DFT results

crystal & symmetry & functional & result & experiment \\
\hline
Zr$_{25}$Te$_{48}$ & No. 162 & DFT-r2SCAN & elastic shear modulus 22 GPa; Young modulus 53 GPa & - \\
ScP2O2N3 & P21/c & DFT-r2SCAN & theoretical density 3.54 g/cm3; cohesive energy 5.62 eV atom⁻¹ & - \\
BaTi$_{6}$O$_{13}$ & No. 2 & DFT-r2SCAN & volume 11.5 Å³/atom & volume = 11.44 Å³/atom (diffraction) \\
Rb$_{11}$Cu$_{4}$Nb$_{5}$Te$_{20}$ & No. 1 & r2SCAN+rVV10 & bulk modulus K 16 GPa & - \\
Ti$_{2}$IrO$_{6}$ & No. 136 & DFT-r2SCAN & maximum local magnetic moment 0.44 Bohr magnetons; spontaneous magnetization 0.12 T; energetic preference for ferromagnetism over the lowest-lying alternative ordering 13 meV per magnetic atom & - \\
Fe$_{2}$Pd$_{2}$Pt & No. 139 & DFT-r2SCAN & total magnetic moment per atom 1.47 μ_B/atom & - \\
LiCdGaO$_{3}$ & No. 166 & DFT-HSE06 & theoretical smallest direct band-gap energy E$_{g}$,dir 3.20 eV; theoretical electronic band gap E$_{g}$ with SOC included 3.05 eV & - \\
Ag$_{2}$GeS$_{3}$ & No. 36 & DFT-HSE06 & theoretical electronic band gap E$_{g}$ with SOC included 1.63 eV & optical gap = 2.04 eV (extrapolated as for an indirect gap, at an unstated temperature, by diffuse reflectance, on a polycrystalline sample) \\